Simulation summary

1. Hf2InB2 (space group Cmmm, #65): DFT (PBEsol) elastic Debye temperature 375.5 K
2. Al7As6Sb (space group R3m, #160), neutral H at an interstitial site (H_i), supercell size: 42 atoms, reference: pure elements: DFT (r2SCAN) formation energy 1.6 eV
3. Fe5Co3Pt2(110) surface (space group P4/mmm, #123), 7.7 Å thick: DFT (PBEsol) work function 5.0 eV
4. CdZn3Se2Te2 (space group R3m, #160): hybrid DFT (HSE06) volume 27 Å³/atom
5. Na2Li2CaBi2(11-20) surface (space group R-3m, #166), 12.3 Å thick: HSE12 theoretical band gap 1.1 eV
6. copper(I) tetracyanoborate (space group P-43m, #215), Zn replacing N (Zn_N), substitution level 1/16: rMS-RPBEl net spin moment of the cell 3 μB, largest spin moment on one atom 0.900 μB
7. ZrRhPdAl(100) surface (space group I-4m2, #119), 4.1 Å thick: AM05 (remark: doubtful: it includes the strain energy of another functional's geometry) surface energy 1.9 J/m2
8. strontium peroxide(110) surface (space group Immm, #71), 9.1 Å thick: hybrid DFT (HSE06) theoretical band gap 4.0 eV
9. Ta5Nb4Pd (space group P4/mmm), (110) surface, 9.3 Å film: r2SCAN+SOC density of states within about 0.2 eV of the Fermi level 1.046 states/eV per atom
10. Sr3Cu4As4 (space group P-3m1, #164), La replacing Sr (La_Sr) (site 2 of 2), substitution level 1/9: DFT (PBEsol) substitution energy -0.8 eV
11. K2AcLaS4 (space group P2/m, #10): hybrid DFT (HSE06) theoretical widest gap near the Fermi level 3.612 eV, theoretical gap between filled and empty levels 3.612 eV
12. Ga5P3Sb2 (space group Imm2, #44), Sn replacing P (Sn_P) (site 1 of 2), substitution level 1/9: hybrid DFT (HSE06) theoretical widest gap near the Fermi level 0.811 eV, theoretical gap between filled and empty levels 0.000 eV
13. Mn5Fe3Co4Si4 (space group P-43m, #215): DFT (PBEsol) (remark: doubtful) formation energy -0.4 eV/atom
14. Sr2Ir4InGe3 (space group P-4m2, #115): r2SCAN+SOC density of states within about 0.4 eV of the Fermi level 0.424 states/eV per atom
15. H2HgNCl (space group Pmma, #51), nanosheet, 2 layers thick: DFT-LDA theoretical band gap 1.3 eV
16. Zn4S2SeTe (space group I-4, #82): DFT (PBEsol) theoretical widest gap near the Fermi level 1.437 eV, theoretical gap between filled and empty levels 1.437 eV
17. BeB2C2 (space group Pmmn, #59), neutral missing C atom (V_C) (site 2 of 3), 40 atoms per supercell: r2SCAN+rVV10 theoretical gap between filled and empty levels 0.000 eV
18. Ra2IrNiO6 (space group Fm-3m, #225), neutral missing O atom (V_O), 30 atoms per supercell: DFT (r2SCAN) mean outward shift of the defect site's first shell of neighbours 0.083 Å, largest shift of a host atom 0.142 Å
19. Sr2Au2Sb (space group Immm, #71), Bi replacing Sb (Bi_Sb), with 16.7% bismuth: HISS density of states within about 0.4 eV of the Fermi level 0.409 states/eV per atom
20. WMoS3Se (space group C2/m), sheet, 2 layers: HSEsol ionization potential 6.1 eV
21. RuNi4 (space group Immm), (001) surface, 18.6 Å film: DFT (r2SCAN) surface energy 2.4 J/m2
22. BaGe6 (space group P2_1/m, #11), Cs replacing Ba (Cs_Ba), substitution level 1/4: DFT (PBEsol) substitution energy 1.4 eV
23. beta-gallium selenide, Ni replacing Ga (Ni_Ga), substitution level 1/16: r2SCAN+D3(BJ) (remark: doubtful: the run may have ended in a false, metastable or unconverged electronic or spin state) theoretical widest gap near the Fermi level 0.760 eV, theoretical gap between filled and empty levels 0.000 eV [experiment: undoped GaSe (P63/mmc): band gap 2.0 eV]
24. UCuSb (space group P6_3/mmc, #194), Ta replacing U (Ta_U), substitution level 1/12: DFT (PBEsol) substitution energy 0.7 eV